crystal  space group  case  measured  method  remark  result
orthorhombic CaSnO3(100)  -  5.7 Å thin film  -  DFT-HSE06  -  surface energy 1.18 J/m2
La3AuZn2  -  (110) film, about 8 Å thick, with Hg for the outermost Au  -  DFT-HSE06  -  computed band gap 0.00 eV
Rb2PdH4  I4/mmm, #139  -  -  DFT-PBEsol  doubtful  hole mass (harmonic mean over directions) 7.065 m_e
α-BaZrP2O8  -  S replacing O (site 2 of 3), on 1 of 32 sublattice sites  -  MS-PBEl  doubtful: it includes the strain energy of another functional's geometry  substitution energy 2.67 eV
CdHg4Zn3S8  P3m1  neutral Hg vacancy (site 3 of 4), 48-atom cell  -  DFT-PBEsol  doubtful  net spin moment of the cell 0.184 μB; largest spin moment on one atom 0.085 μB
La2Cu2GeSn  P-6m2, #187  -  -  HISS  -  density of states within about 0.4 eV of the Fermi level 0.246 states/eV per atom
CaAgAu3P2  Amm2  -  -  DFT-PBEsol  -  energy of formation -0.35 eV/atom
Ca2Ni3P4  P-4m2, #115  neutral P monovacancy (3-fold site), 36-atom simulation cell  -  N12  -  density of states within about 0.4 eV of the Fermi level 0.510 states/eV per atom
CuSO4  P-42c, #112  -  -  HSEsol  -  net moment 0.17 μB/atom
alpha-CuP2O4H4  -  neutral O monovacancy (site 2 of 2), 44-atom simulation cell  -  HSE06+D3(BJ)  doubtful  computed widest gap near the Fermi level 3.087 eV
In4GaAlAs6  C222, #21  Sn replacing In (site 1 of 2), on 1 of 8 sublattice sites  -  r2SCAN+rVV10+SOC  -  computed gap between filled and empty levels 0.000 eV
MoFePt14  P4/mmm  neutral Pt vacancy (site 4 of 5), 32-atom cell  -  DFT-r2SCAN  -  mean outward shift of the defect site's first shell of neighbours -0.074 Å; largest shift of a host atom 0.087 Å
TiTa2Mo6  P-31m, #162  -  -  r2SCAN+SOC  -  density of states within about 0.2 eV of the Fermi level 0.661 states/eV per atom
Ni7Al(100)  I4/mmm, #139  3.5 Å thin film  -  r2SCAN+rVV10  doubtful: it includes the strain energy of another functional's geometry  surface energy 2.74 J/m2
2H-AlN  -  Au replacing Al, on 1 of 36 sublattice sites  undoped AlN (wurtzite, P63mc): band gap = 6.2 eV (298 K)  DFT-HSE06  -  computed widest gap near the Fermi level 2.912 eV; computed gap between filled and empty levels 0.000 eV; net spin moment of the cell 2 μB; largest spin moment on one atom 0.548 μB
CdZn5S6  R3, #146  neutral H interstitial defect, 24-atom simulation cell  -  HSE12  -  computed gap between filled and empty levels 1.546 eV; net spin moment of the cell 1 μB; largest spin moment on one atom 0.177 μB
LaPdSi  P213  Ba substituting for La, 12.5% Ba  -  DFT-r2SCAN  -  density of states within about 0.4 eV of the Fermi level 0.510 states/eV per atom
Ba3RuFe2O9  P-3m1  neutral O vacancy (next to 1 Fe and 1 Ru), 30-atom cell  -  HSEsol  -  net spin moment of the cell 26 μB; largest spin moment on one atom 4.145 μB
MgHg3Se2Te2  Cmm2, #35  S replacing Se, on 1 of 8 sublattice sites  -  MACE-MPA-0 (machine-learned potential)  -  substitution energy 0.01 eV
Y5Ag  P4/mmm  (110) surface, 10.0 Å film  -  DFT-HSE06  doubtful: it includes the strain energy of another functional's geometry  surface energy 0.92 J/m2
PdF4  Cmce, #64  sheet, 1L  -  r2SCAN+D3(BJ)-ATM  -  cleavage energy 0.25 J/m2
KInTe2  I4/mcm, #140  neutral Te-on-In antisite, vs. pure elements, 32 atoms/cell  -  PBEsol+D3(BJ)  doubtful: it includes the strain energy of another functional's geometry  defect formation energy 2.08 eV
BaSr3SeTe3  Amm2, #38  -  -  DFT-PBEsol  -  transverse speed of sound in a polycrystal 2.097 km/s; elastic Debye temperature 210.0 K
La3MnGaS7  P63, #173  -  -  MGGAC  not the ground state  largest spin moment on one atom 4.412 μB
TiTaRu6  P4/mmm, #123  Ni replacing Ru (next to 8 Ru and 4 Ti), on 1 of 24 sublattice sites  -  DFT-HSE06  -  density of states within about 0.4 eV of the Fermi level 0.747 states/eV per atom
NaLi2AgI4  I-42m, #121  -  -  DFT-PBEsol  -  elastic constant C13 15.98 GPa; elastic constant C33 19.28 GPa; elastic constant C44 5.47 GPa; Poisson's ratio (Hill average) 0.405; longitudinal speed of sound in a polycrystal 2.379 km/s; transverse speed of sound in a polycrystal 0.949 km/s
MgWRh2  P4/mmm  (110) surface, 4.0 Å film  -  DFT-PBEsol  -  surface energy 2.41 J/m2
SrRuO3  Imma, #74  -  SrRuO3 (Pnma): ordered moment = 1.4 μB (for Ru, neutron powder diffraction)  DFT-HSE06  -  largest spin moment on one atom 1.447 μB
LiRhSe2  P-3m1, #164  neutral Ar interstitial defect, vs. pure elements, 36 atoms/cell  -  DFT-r2SCAN  -  defect formation energy 4.69 eV
CsCl-type CoGa  -  -  -  DFT-r2SCAN  -  density of states within about 0.4 eV of the Fermi level 0.589 states/eV per atom
CuIn(10-10)  P6/mmm, #191  15.3 Å thin film  -  DFT-r2SCAN  -  surface energy 0.96 J/m2
IrAl6Si2(10-10)  P-62m, #189  11.5 Å thin film  -  r2SCAN+SOC  -  work function 3.67 eV